Crystal	Symmetry	Case	Functional	Remark	E_f [eV atom⁻¹]	measured
Ag1 Al1 Mg3 Pt1 Y3	P-6	-	DFT (LDA)	doubtful: it includes the strain energy of another functional's geometry	-0.54	-
Nb2 Si6 Ta1	I2_12_12_1	I212121 configuration, 67% heteroatomic pairs	vdW-DF-cx	doubtful: it includes the strain energy of another functional's geometry	-0.58	-
Cu2 O4 Sr1	I4_1/a	-	DFT (r2SCAN)	-	-1.48	-
K2ZrTaS6	Fm-3m	-	rSCAN	doubtful: it includes the strain energy of another functional's geometry	-1.34	-
Bi3 K1 Mg4	P4/mmm	-	r2SCAN+D3(BJ)	-	-0.43	-
In1 Ni2 Ti1	P4/mmm	-	hybrid DFT (HSE06)	-	-0.39	In1 Ni2 Ti1 (Fm-3m): formation enthalpy -114 kJ/mol (by high-temperature direct reaction calorimetry)
Ca1 N1 Nb1 O2	I4/mcm	-	DFT-PBEsol	-	-2.38	-
Au4 Ga3 P3	P3m1	-	revTPSS	doubtful: it includes the strain energy of another functional's geometry	0.15	-